First-principles data

PBE gives RbNiCl3 (P63/mmc) (-0.75% biaxial strain in the (0001) plane) (remark: without LO-TO splitting) a highest zone-center phonon of 270 cm⁻¹.
HSE06 gives ScGaN2 (R-3m) (ε_biax = -1% in the (0001) plane) a calculated smallest direct gap of 4.227 eV.
PET-OMat-S+D3(BJ) (machine-learned potential) gives Na4SiCS6 (C2) a formation energy of -0.81 eV per atom.
LDA gives HgBr2 (P4_2/nmc) (ε_biax = -3% in the (001) plane) an energy relative to the unstrained cell of 3.170 meV/atom and a mean in-plane stress, positive in tension of -0.562 GPa.
PET-OMat-S (machine-learned potential) gives Ti2Ta3Nb3C4 (P3m1) a volume of 13.9 Å³ per atom.
PW91 predicts that zincblende InSb (F-43m) has a volume of 36.1 Å³ per atom. Experiment gives it a volume of 33.85 Å³/atom (diffraction).
PET-OMAD-S (machine-learned potential) predicts that NbSiC2 (P3m1) has a volume of 12.2 Å³ per atom.
revTPSS gives Pd6Si2Ge (P-62c) a density of states within about 0.4 eV of the Fermi level of 0.206 states/eV per atom.
r2SCAN gives stannite Cu2CdSnSe4 (ε_biax = -0.5% in the (001) plane) an energy relative to the unstrained cell of 0.254 meV/atom and a mean in-plane stress, positive in tension of -0.310 GPa.
r²SCAN+D3(BJ) predicts that Hf2ZrS5Se (P3m1) has a volume of 22.8 Å³ per atom.
PBEsol gives CuInO2 (P4mm) (at 16 GPa) a density of states within about 0.2 eV of the Fermi level of 0.253 states/eV per atom and a mean Fermi velocity of 6.248 10⁵ m/s.
HSE06@PBE predicts that 10H-ZnS (P63mc) (-3% uniaxial strain along [1-100]) has a calculated band gap of 3.34 eV. As measured, unstrained ZnS (F-43m) has a band gap of 3.7 eV (295 K, optical transmission).
PBE+D3(BJ) predicts that VWS4 (Cm) has a density of states within about 0.2 eV of the Fermi level of 0.479 states/eV per atom.
PBE predicts that Ba2CaTi3O9 (P4/mmm) has a volume of 12.6 Å³ per atom.
optB88-vdW predicts that HfTi4Se10 (P-3m1) (ε_biax = -3.6% in the (0001) plane) has a volume of 22.0 Å³ per atom.
HSE06@PBE predicts that GaAlN2 (P3m1) (-3.6% biaxial strain in the (0001) plane) has a calculated smallest direct gap of 3.940 eV.